{"compound": "Ti-Sn compound Ti2Sn", "system": "(10-10)-oriented slab, about 8 Å thick", "method": "DFT-PBEsol", "vacuum work function [eV]": 4.23}
{"compound": "indium gallium nitride In3GaN4", "space_group": "P-4m2", "system": "lead substitutional on gallium, 1 in 8", "method": "r2SCAN+rVV10", "remark": "doubtful: the moment doesn't fit the electron count, so bands are partly filled on this k-mesh", "cell spin magnetic moment [Bohr magnetons]": 0.750, "largest local spin magnetic moment μ_spin [Bohr magnetons]": 0.105}
{"compound": "zirconium titanium vanadium silicide Zr3Ti3V4Si6", "space_group": "Amm2", "system": "neutral vanadium self-interstitial, 32-atom cell, from the pure elements", "method": "MACE-MPA-0 (machine-learned potential)", "E_form [eV]": 2.19}
{"compound": "zinc hafnium nitride ZnHfN2", "space_group": "I-42d", "system": "neutral antisite hafnium on the zinc sublattice, 32-atom cell, from the pure elements", "method": "DFT-r2SCAN", "E_form [eV]": -0.71}
{"compound": "Ta-W-Mo compound Ta5WMo6", "space_group": "Immm", "method": "PET-OMat-S (machine-learned potential)", "remark": "without LO-TO splitting", "ω_max(Γ) [cm-1]": 235}
{"compound": "In3Ga2P4Sb", "space_group": "R3m", "system": "(11-20) surface, 8.2 Å film", "method": "DFT-r2SCAN", "ionization potential (IP) [eV]": 5.25}
{"compound": "KNa2Au3P2", "space_group": "R-3m", "system": "Ge substituting for P, 1 in 16", "method": "DFT-PBEsol", "energy of substitution [eV]": 1.09}
{"compound": "Pt-Ni-Au compound Pt4NiAu", "space_group": "P4/mmm", "system": "(101)-oriented surface, 10.7 Å film", "method": "DFT-PBEsol", "theoretical E_gap [eV]": 0.00}
{"compound": "YZr3C2S2", "space_group": "P3m1", "system": "(11-20)-oriented surface, 8.6 Å film", "method": "DFT-HSE06", "remark": "doubtful: it includes the strain energy of another functional's geometry", "E_surf [J/m^2]": 2.08}
{"compound": "α-Na3SbS4", "method": "DFT-HSE06", "a [Å]": 7.173, "unit cell dimension c [Å]": 7.357, "measured": "a = 7.167, c = 7.299 Å (298 K, powder XRD)"}
{"compound": "Cd3HgS4", "space_group": "Pm", "method": "DFT-PBEsol", "D_calc [g/cm3]": 5.533, "mean nearest-neighbour (NN) spacing [Å]": 2.528, "a [Å]": 7.157, "unit cell dimension b [Å]": 4.142, "unit cell dimension c [Å]": 20.37, "cell angle beta (conventional cell) [degrees]": 96.71}
{"compound": "MnCO3", "space_group": "P2/c", "system": "(010)-oriented surface, 14.3 Å film", "method": "DFT-r2SCAN", "remark": "not the ground state", "E_surf [J/m^2]": 0.85}
{"compound": "Fe-Co-Ni compound FeCo3Ni8", "space_group": "P-31m", "system": "(10-10)-oriented surface, 3.7 Å film", "method": "DFT (LDA)", "density of states within about 0.2 eV of the Fermi energy [states/eV per atom]": 1.632, "spin polarization near the Fermi level [%]": -79.12, "largest local spin magnetic moment μ_spin [Bohr magnetons]": 2.641}
{"compound": "hafnium titanium phosphide Hf3TiP4", "system": "(11-20)-oriented slab, about 7 Å thick, with As for the outermost P", "method": "DFT-PBEsol", "density of states within about 0.2 eV of the Fermi energy [states/eV per atom]": 0.641}
{"compound": "chromium zinc gallium sulfide Cr4ZnGaS8", "space_group": "I-4m2", "system": "neutral antisite zinc on the sulfur sublattice (next to 3 Cr and 1 Zn), 28-atom cell", "method": "DFT-HSE06", "density of states within about 0.4 eV of the Fermi energy [states/eV per atom]": 0.148, "spin polarization near the Fermi level [%]": 29.55, "cell spin magnetic moment [Bohr magnetons]": 26.52, "largest local spin magnetic moment μ_spin [Bohr magnetons]": 3.404}
{"compound": "BeCdSn2As4", "space_group": "I-4", "system": "(100) surface, 8.7 Å film", "method": "r2SCAN+rVV10", "remark": "doubtful: it includes the strain energy of another functional's geometry", "E_surf [J/m^2]": 0.94}
{"compound": "Bi2In2Sb2Te9", "space_group": "C2/m", "system": "2D sheet, 2 layers", "method": "HSE12s", "theoretical direct gap E_g,dir [eV]": 0.745}
{"compound": "1T-TiS2", "space_group": "P-3m1", "system": "cobalt substitutional on titanium, 1 in 9", "method": "DFT-HSE06", "remark": "doubtful: it includes the strain energy of another functional's geometry", "energy of substitution [eV]": 4.16}
{"compound": "Np", "space_group": "Pnma", "system": "(001) surface, 8.3 Å film", "method": "r2SCAN+SOC", "density of states within about 0.2 eV of the Fermi energy [states/eV per atom]": 2.913}
{"compound": "calcium aluminum germanide CaAl3Ge", "space_group": "P1", "system": "arsenic substitutional on germanium, 20% As", "method": "DFT-PBEsol", "a [Å]": 4.221, "unit cell dimension b [Å]": 4.237, "unit cell dimension c [Å]": 6.334, "avg. dopant–NN distance (5 neighbors) [Å]": 2.689, "change in average atomic volume [%]": 0.015}
{"compound": "gallium aluminum arsenide Ga6AlAs7", "space_group": "C2", "system": "neutral fluorine interstitial, 56-atom cell, from the pure elements", "method": "optPBE-vdW", "remark": "doubtful: it includes the strain energy of another functional's geometry", "E_form [eV]": -2.36}
{"compound": "Ba-Sr-Ag compound Ba2SrAg2", "space_group": "P4/mbm", "system": "neutral antisite barium on the strontium sublattice, 30-atom cell", "method": "DFT-r2SCAN", "density of states within about 0.4 eV of the Fermi energy [states/eV per atom]": 0.772}
{"compound": "Ga3AlAs2Sb2", "space_group": "Cm", "system": "(010)-oriented surface, 4.2 Å film", "method": "DFT-r2SCAN", "conduction band minimum below the vacuum level [eV]": 3.66}
{"compound": "WMo3S2Te6", "space_group": "Imm2", "system": "neutral vacancy on the tellurium sublattice (next to 3 Mo), 24-atom cell, from the pure elements", "method": "DFT-HSE06", "remark": "doubtful: it includes the strain energy of another functional's geometry", "E_form [eV]": 2.71}
{"compound": "MgCu2SiSSe3", "space_group": "Cm", "system": "(010)-oriented surface, 4.0 Å film", "method": "SCAN+rVV10", "theoretical direct gap E_g,dir [eV]": 2.623}
{"compound": "Al4N3P", "space_group": "Pm", "system": "neutral vacancy on the nitrogen sublattice (site 2 of 3), 32-atom cell", "method": "DFT (LDA)", "remark": "doubtful: the moment doesn't fit the electron count, so bands are partly filled on this k-mesh", "cell spin magnetic moment [Bohr magnetons]": 0.629, "largest local spin magnetic moment μ_spin [Bohr magnetons]": 0.136}
{"compound": "chromium tungsten nitride CrWN2", "space_group": "R3m", "system": "(11-20)-oriented surface, 8.5 Å film", "method": "DFT-PBEsol", "remark": "not the ground state; doubtful", "density of states within about 0.2 eV of the Fermi energy [states/eV per atom]": 0.568, "spin polarization near the Fermi level [%]": -2.66, "largest local spin magnetic moment μ_spin [Bohr magnetons]": 1.875}
{"compound": "Ca4LaB3O10", "space_group": "Cm", "method": "DFT-r2SCAN", "theoretical maximum gap around the Fermi energy [eV]": 4.953, "theoretical ε(lowest unoccupied) − ε(highest occupied) [eV]": 4.953}
{"compound": "BaAg12", "space_group": "C2/m", "method": "BEEF-vdW", "remark": "doubtful", "density of states within about 0.4 eV of the Fermi energy [states/eV per atom]": 0.277}
{"compound": "MgHfZn", "space_group": "P4/nmm", "system": "(100) surface, 8.0 Å film", "method": "DFT-PBEsol", "density of states within about 0.2 eV of the Fermi energy [states/eV per atom]": 0.716}
{"compound": "WCl3Br", "space_group": "C2/m", "system": "iodine substitutional on bromine, 1 in 6", "method": "rVV10", "a [Å]": 12.14, "unit cell dimension b [Å]": 6.736, "unit cell dimension c [Å]": 8.042, "avg. dopant–NN distance (2 neighbors) [Å]": 2.854, "change in average atomic volume [%]": 1.664}
{"compound": "cadmium mercury zinc telluride CdHg4Zn3Te8", "space_group": "Cmm2", "system": "neutral antisite zinc on the mercury sublattice (site 1 of 3), 32-atom cell", "method": "DFT-r2SCAN", "average nearest-neighbor outward relaxation at the defect site [Å]": -0.144, "maximum atomic displacement in the host lattice [Å]": 0.153}